First-principles data

Cu5Pt3 (P4/mmm) was studied in EAM (force field), where its volume per atom equals 12 Å^3/atom. Measurements on CdCN2 (R-3m) find a volume of 13.10 Å³/atom (diffraction). Within r²SCAN, CdCN2 (R-3m) is found to have a volume per atom of 13 Å^3/atom. Within HSE06+D3(BJ), monoclinic C5H4F2OS2 (C2/c) is found to have a volume per atom of 13 Å^3/atom. rhombohedral In2Ga5P5Sb2 (R3m) was studied in GGA-PBEsol, where its volume per atom equals 24 Å^3/atom. Within HSE, monoclinic SnSi4Ge4C (Cm) ((100) in-plane biaxial strain of +0.75%) is found to have a volume per atom of 20 Å^3/atom. Ti3Mo2Al (P4/mmm) (at 12 GPa) was studied in MACE-MPA-0 (machine-learned potential), where its volume per atom equals 15 Å^3/atom. Experiment gives unstrained NpCuPO (P4/nmm) a volume of 14.57 Å³/atom (100 K, diffraction). Within PET-OMat-S (machine-learned potential), tetragonal NpCuPO (P4/nmm) (ε_[001] = +1.6%, uniaxial) is found to have a volume per atom of 15 Å^3/atom. trigonal V2WN3 (P3) was studied in r²SCAN, where its volume per atom equals 10 Å^3/atom. Within PET-OMat-S (machine-learned potential), trigonal In4Al2NAs5 (P3m1) is found to have a volume per atom of 25 Å^3/atom. Li5PO5 (C2/m) was studied in r²SCAN, where its volume per atom equals 8 Å^3/atom. Within PET-OMat-S (machine-learned potential), hexagonal Ru9Ni (P-6m2) ((0001) in-plane biaxial strain of -2.4%) is found to have a volume per atom of 13 Å^3/atom. tetragonal TaRh4Al5 (P4/mmm) was studied in PET-OMAD-S (machine-learned potential), where its volume per atom equals 14 Å^3/atom.